According to PBEsol, R-Nb₂O₅ (+1% biaxial strain in the (010) plane) has a CBM effective mass of 0.62 m_e. In the lab, unstrained Nb2O5 (phase not stated) shows an electron mass of 3 m_e (density-of-states).

At the vdW-DF3-opt1 level, WPd₇ (I4/mmm) shows a DOS within ~0.2 eV of EF of 0.753 states/eV per atom.

At the r2SCAN level, Ta4N5 (I4/m) (-4.5% uniaxial strain along [100]) shows a lattice constant c of 4.302 Å, a theoretical density of 13.41 g cm⁻³, a mean NN distance of 2.086 Å, a shortest Ta nearest-neighbour distance of 2.021 Å, a largest Ta–ligand distance in the first coordination shell of 2.201 Å and an average transverse strain of 0.972 %. Experimentally, unstrained Ta4N5 (I4/m) has a = 6.835, c = 4.272 Å.

According to EAM (force field), NiTi (P31m) (-1% uniaxial strain along [0001]) (remark: doubtful) has an atomic volume of 14.1 Å³ per atom. In the lab, unstrained NiTi (P21/m) shows a volume of 13.68 Å³/atom (diffraction).

According to PBEsol, Rb2KHg3Bi2 (R-3m) has an enthalpy of formation of -0.15 eV/atom.

According to r2SCAN, Ca₃Mg₂Cu₂As₄ (P3̄m1) has a unit-cell edge length a of 4.237 Å, a lattice constant c of 15.09 Å, a theoretical density of 4.216 g cm⁻³ and a mean NN distance of 2.670 Å.

At the r2SCAN level, HfCoNi4 (F-43m) (on the lattice of HfPtNi4) shows a calculated Eg of 0.00 eV.

According to r2SCAN, Zr₃TiSe₄ (Fdd2) has an atomic volume of 19.4 Å³ per atom.

According to r2SCAN, Zr₅Ti₃Co₂Ag₆ (I4mm) (at 10 GPa) has a magnetic moment per atom of 0.31 Bohr magnetons per atom.

At the r2SCAN+rVV10 level, W₂CrS₄Se₂ (P3m1) shows a CBM effective mass of 1.48 m_e.

According to PBEsol+DMFT, BaNiS₃ (P6₃/mmc) has a highest long-lived on-site d-electron moment in the paramagnetic (PM) phase of 0.031 Bohr magnetons and a largest instantaneous d-shell moment m_inst of 1.103 Bohr magnetons.

At the PET-MAD-S 1.6 (machine-learned potential) level, ZrV₃Rh₁₂ (Im3̄m) shows a polycrystalline longitudinal elastic wave velocity vl of 6.065 km s⁻¹, a S-wave velocity of the polycrystalline material of 3.455 km s⁻¹ and a Debye temperature from elastic constants of 476.0 K.

According to LDA, Ru₃Co₂ (I4/mmm) (-2.4% uniaxial strain along [001]) (remark: doubtful) has a magnetic moment per atom of 0.39 Bohr magnetons per atom.

According to r2SCAN, Ti₅N₄ (I4/m) has an enthalpy of formation of -1.84 eV/atom.

At the rVV10 level, C4MnNS5 (C2/c) (at 2 GPa) shows a largest Mn–ligand distance in the first coordination shell of 1.840 Å and a volumetric change of -12.38 %.

At the PBEsol+DMFT level, Pd₂CuSn (Fm3̄m) shows a highest long-lived on-site d-electron moment in the paramagnetic (PM) phase of 0.000 Bohr magnetons, a largest instantaneous d-shell moment m_inst of 0.657 Bohr magnetons and a mass enhancement factor of 1.013.